1. Cs2KLaAs2 in Ibam: DFT (r2SCAN) magnetic moment per atom 0.00 μB/atom
2. hexagonal lanthanum tribromide in No. 176: DFT (PBE) magnetic moment per atom 0.00 μB/atom
3. rhombohedral Gd₂SiO in No. 166: DFT (r2SCAN) ΔE_f -1.70 eV atom⁻¹
4. orthorhombic Ga₂HgZrLu in No. 26: DFT (r2SCAN) crystallographic density D_x 10.07 g cm⁻³, energy relative to competing phases 47 meV atom⁻¹, energy of cohesion 3.79 eV atom⁻¹, electronic density of states at the Fermi level N(E_F) 0.50 per eV per atom
5. rorisite (calcium chlorofluoride): DFT (r2SCAN) crystallographic density D_x 3.06 g cm⁻³, energy relative to competing phases -28 meV atom⁻¹, energy of cohesion 4.94 eV atom⁻¹
6. hexagonal NaPo in No. 194: r2SCAN+rVV10 crystallographic density D_x 5.71 g cm⁻³, energy relative to competing phases 39 meV atom⁻¹, energy of cohesion 2.48 eV atom⁻¹
7. trigonal Mn₂PN₃ in No. 144: r2SCAN+rVV10 ΔE_f -0.56 eV atom⁻¹
8. cubic SnZrOs₂ in No. 225: DFT (r2SCAN) calculated band gap 0.57 eV
9. monoclinic Mo₂CrO₆ in No. 14: DFT (PBE) largest site-resolved magnetic moment 2.22 μ_B, magnetization 0.30 T, magnitude of the spin polarisation of the Fermi-level density of states 13 %, lowest energy among non-FM spin configurations, referenced to FM 9 meV per magnetic atom
10. cubic ScFeF₆ in No. 225: hybrid DFT (HSE06) magnetic moment per atom 0.00 μB/atom
11. monoclinic FeCoF₆ in No. 14: hybrid DFT (HSE06) calculated E_g^dir 4.01 eV, crystallographic density D_x 3.53 g cm⁻³
12. AgHgF4 in P4/mbm: DFT (r2SCAN) largest site-resolved magnetic moment 0.57 μ_B, magnetization 0.00 T, lowest energy among non-FM spin configurations, referenced to FM -8 meV per magnetic atom
13. RuIn3 in P42/mnm: DFT (r2SCAN) crystallographic density D_x 8.22 g cm⁻³, energy relative to competing phases -241 meV atom⁻¹, energy of cohesion 3.62 eV atom⁻¹
14. orthorhombic RbOH·H₂O in No. 36: DFT (r2SCAN) magnetic moment per atom 0.00 μB/atom
15. tetragonal Zn₂BaAs₂: DFT (r2SCAN) volume 23.0 Å³ per atom; vs experiment: Zn2BaAs2 (Pnma): volume 23.19 Å³/atom (diffraction)
16. monoclinic SrBa₂I₅Br in No. 6: hybrid DFT (HSE06) calculated band gap 4.13 eV